{"compound": "BaCd4Al12S21 (barium cadmium aluminum sulfide)", "space_group": "Fmm2", "method": "r2SCAN+rVV10", "volume per atom [Å³ per atom]": 22.4}
{"compound": "Sc3K3Po2Se4", "space_group": "C2/m", "system": "neutral vacant selenium site, Se-rich conditions", "method": "r2SCAN", "ΔEf [eV]": 4.45}
{"compound": "CsCl-type ZnLa", "space_group": "Pm-3m", "expt.": "formation enthalpy -60 kJ/mol, or -0.311 eV per atom (give or take 0.053, at 298 K, by solution calorimetry in tin)", "method": "r2SCAN", "formation energy from the elements [eV per atom]": -0.33}
{"compound": "Ra4RuO6 (radium ruthenium oxide)", "space_group": "I4/mmm", "method": "r2SCAN", "density [g cm⁻³]": 8.78, "energy relative to competing phases [meV/atom]": 8, "cohesive energy Ec [eV per atom]": 4.95, "Fermi-level density of states [per eV per atom]": 0.21}
{"compound": "LaMoO4Cl (lanthanum chloride molybdate)", "space_group": "Pc", "method": "r2SCAN", "net magnetization [μ_B/atom]": 0.00}
{"compound": "Pd3Se2", "space_group": "R32", "method": "r2SCAN+rVV10", "density [g cm⁻³]": 8.52, "energy relative to competing phases [meV/atom]": 26, "cohesive energy Ec [eV per atom]": 4.05, "Fermi-level density of states [per eV per atom]": 0.37}
{"compound": "CaZrO3 (calcium zirconium oxide)", "space_group": "R-3", "expt.": "CaZrO3 (Pm-3m): volume 12.99 Å³/atom (diffraction)", "method": "r2SCAN", "volume per atom [Å³ per atom]": 13.7}
{"compound": "Y3HfN4 (yttrium hafnium nitride)", "space_group": "Cmmm", "method": "r2SCAN", "elongation of the crystal's equilibrium form": 1.03, "flatness of the crystal's equilibrium form": 1.01, "area fraction of the dominant facet family in the Wulff shape [%]": 67, "⟨γ⟩_Wulff [J/m²]": 1.24, "ΔEf (5 nm particle) [eV per atom]": -1.812, "sphericity of the Wulff shape": 0.81}
{"compound": "intermetallic CuAg5In2", "space_group": "P4/mmm", "method": "r2SCAN", "net magnetization [μ_B/atom]": 0.00}
{"compound": "intermetallic Ta2MnAl3", "space_group": "R-3m", "method": "r2SCAN", "formation energy from the elements [eV per atom]": -0.36}
{"compound": "Mg4CsB3N6", "space_group": "P-1", "method": "HSE06", "calculated bandgap [eV]": 3.78}
{"compound": "La4Ir2Te (lanthanum iridium telluride)", "space_group": "R-3m", "method": "r2SCAN+rVV10", "bulk modulus B [GPa]": 44}